vdW-DF-C09 gives BiIn<sub>2</sub>Ni<sub>2</sub>Co<sub>2</sub>Sb (Pm) ((1+1) SL) an average volume per atom of 17.4 Å³ per atom.
DFT-r2SCAN predicts that LaSCl (P4/nmm) has an average volume per atom of 23.9 Å³ per atom. Experiment gives LaSCl (Pbcm) a volume of 28.01 Å³/atom (diffraction).
DFT-r2SCAN gives Pd3Sn (Pmmn) an average volume per atom of 16.1 Å³ per atom. Measurements on Pd3Sn (Pm-3m) find a volume of 15.61 Å³/atom (diffraction).
DFT-HSE06 predicts that CuBa<sub>2</sub>LiO<sub>4</sub> (P4/mmm) has an average volume per atom of 15.1 Å³ per atom.
DFT-PBEsol predicts that ZnSc<sub>2</sub>Se (Cmcm) has an average volume per atom of 19.3 Å³ per atom.
PET-OMat-S (machine-learned potential) gives GaCoFeMn (Pmm2) ((2+2) SL) an average volume per atom of 11.9 Å³ per atom.
DFT-HSE06 predicts that Si (P43212) has an average volume per atom of 18.0 Å³ per atom. In the lab, Si (Fd-3m) shows a volume of 20.02 Å³/atom (298 K, diffraction).
DFT-r2SCAN predicts that Ta3Nb3Te2 (R-3) (2 + 2 superlattice) has an average volume per atom of 18.3 Å³ per atom.
DFT-r2SCAN predicts that BaAg2As2 (I4/mmm) has an average volume per atom of 23.5 Å³ per atom. Experiment gives it a volume of 23.02 Å³/atom (295 K, diffraction).
PBEsol+D3 predicts that AuAg (Pm-3m) ((1+1) SL) has an average volume per atom of 16.6 Å³ per atom.
PET-MAD-S 1.6+D3(BJ) (machine-learned potential) predicts that PNBrCl (Cm) ((2+2) SL) has an average volume per atom of 25.1 Å³ per atom.
HSE06+D3 gives 1T-TiS<sub>2</sub> an average volume per atom of 19.3 Å³ per atom. Measurements on it find a volume of 19.14 Å³/atom (diffraction).
HSE06+D3 predicts that CuAgC4N6 (Amm2) (2 + 2 superlattice) (remark: doubtful: two programs disagree under rev-vdW-DF2) has an average volume per atom of 15.0 Å³ per atom.
DFT-PBEsol gives RhHf (Pm-3m) an average volume per atom of 17.0 Å³ per atom. Experiment gives RhHf (Pm-3m) a volume of 16.80 Å³/atom (diffraction).
DFT-r2SCAN gives Al<sub>2</sub>CuAgSe<sub>2</sub>Te<sub>2</sub> (C2) an average volume per atom of 25.9 Å³ per atom.
HISS predicts that FeCu<sub>3</sub>S<sub>4</sub> (P-43m) has an average volume per atom of 19.6 Å³ per atom.